DFT results

DFT-PBEsol predicts that Ni2VSi3 in P-4m2 has a density of states within about 0.4 eV of the Fermi energy of 0.658 states/eV per atom and a maximum zone-centre phonon frequency ω_max of the modelled cell of 387.1 cm^-1.

MACE-MPA-0 (machine-learned potential) gives AuCu in No. 59 a cell volume per atom of 15.2 Å³/atom. As measured, AuCu (P4/mmm) has a volume of 14.39 Å³/atom (diffraction).

DFT-r2SCAN gives ordered Hf0.5Ti0.5O2 in No. 141 (at the lattice parameters of HfSiO4) an avg. NN distance r_NN of 1.783 angstrom and a mean Ti-site bond distance (CN = 4) of 1.737 angstrom.

DFT-HSE06 predicts that TaWV4 in No. 65 has a density of states within about 0.2 eV of the Fermi energy of 1.034 states/eV per atom.

PET-OMat-S (machine-learned potential) gives MnReGa2Si2 in No. 74 a shear sound speed (polycrystalline) of 3.588 km s⁻¹ and a Debye temperature from elastic wave velocities of 498.4 K.

DFT-r2SCAN predicts that Na3InP2 in No. 72 has a formation energy of -0.50 eV atom⁻¹.

MACE-MPA-0 (machine-learned potential) gives Mn2CoSn in No. 216 (ε_biax = +1% in the (111) plane) a cell volume per atom of 14.0 Å³/atom.

DFT-PBEsol gives KLi2F3 in No. 71 (ε_biax = +1.6% in the (010) plane) a cell volume per atom of 11.7 Å³/atom.

DFT-PBEsol predicts that Sc2CrMn2Fe in C2/m (remark: doubtful) has a bulk modulus B of 155 GPa.

optB88-vdW predicts that HfSn2Te6 in No. 164 has a frequency of the lowest Γ-point optical mode (negative values denote imaginary frequencies) of 10.21 cm^-1.

DFT-r2SCAN gives RbKPdBr4 in Pmmm (+3.38% shear strain between [001] and [100]) a static k value of 5.0.

DFT-PBEsol gives La2YO3 in No. 164 (ε_biax = +1.2% in the (0001) plane) a frequency of the lowest Γ-point optical mode (negative values denote imaginary frequencies) of 107.4 cm^-1.

TM gives Pt2CuAl6 in No. 164 a density of states within about 0.2 eV of the Fermi energy of 0.340 states/eV per atom.

DFT-HSE06 gives IrGa in No. 62 a cell volume per atom of 14.8 Å³/atom. Measurements on IrGa (Pm-3m) find a volume of 13.55 Å³/atom (diffraction).

LDA (VWN) predicts that cubic perovskite CsHgF3 in No. 221 (biaxially strained by -3.6% in the (111) plane, cell otherwise fixed) has a computed smallest direct gap of 2.863 eV.

SevenNet-0 (machine-learned potential) predicts that ZnGaAlO4 in No. 82 has a cell volume per atom of 13.0 Å³/atom.

DFT-PBEsol predicts that Sr2NbSnO6 in I4/m has a formation energy of -2.56 eV atom⁻¹.

DFT-HSE06 predicts that CdZn5S4Se2 in No. 156 has a frequency of the lowest Γ-point optical mode (negative values denote imaginary frequencies) of 31.18 cm^-1.

DFT-PBEsol gives CoPtSi4 in No. 166 a formation energy of -0.56 eV atom⁻¹.

PET-OMat-S (machine-learned potential) gives GeSb2Se2Te2 in No. 166 a cell volume per atom of 27.5 Å³/atom.

DFT-HSE06 gives RuIr3 in No. 139 a cell volume per atom of 13.8 Å³/atom.

DFT-r2SCAN gives Sr2Mg2SiGe in No. 99 (-0.75% [110] uniaxial strain) (remark: without LO-TO splitting) an ω_max(Γ) of 298 cm^-1.

DFT-HSE06 gives In2Al3As2Sb3 in No. 160 a frequency of the lowest Γ-point optical mode (negative values denote imaginary frequencies) of 36.40 cm^-1.

HSEsol predicts that CaMg2In2N4 in No. 8 has a computed smallest direct gap of 1.595 eV.

DFT-PBEsol predicts that CdSnZn2Te4 in No. 12 (ε_biax = +3% in the (010) plane) (remark: without LO-TO splitting) has an ω_max(Γ) of 139 cm^-1.

r2SCAN+rVV10 gives ZrIr2 in Cmmm (on the lattice of TiIr2) a density of states within about 0.2 eV of the Fermi energy of 0.487 states/eV per atom.

GW (G0W0 from HSE06) gives zincblende magnesium selenide in No. 216 (ε_biax = +1.5% in the (111) plane) a computed smallest direct gap of 4.431 eV. As measured, unstrained MgSe (zinc blende, F-43m) has a band gap of 4.05 eV (300 K).

DFT-r2SCAN gives MgZn2S3 in No. 71 a computed VBM–CBM gap of 0.90 eV.

DFT-r2SCAN predicts that Hf6N2O in No. 162 (at the lattice parameters of Ti6N2O) has an electron-phonon resistivity at 300 K of 39.5 micro-ohm cm.

DFT-r2SCAN gives AcGaF6 in R-3m a frequency of the lowest Γ-point optical mode (negative values denote imaginary frequencies) of -58.28 cm^-1.

DFT-PBEsol predicts that Sn2Zn4SeTe5 in No. 156 has a bulk modulus B of 58 GPa.

rVV10 gives Sb3GaSe3STe2 in No. 8 a conduction-band effective mass of 0.18 m_e.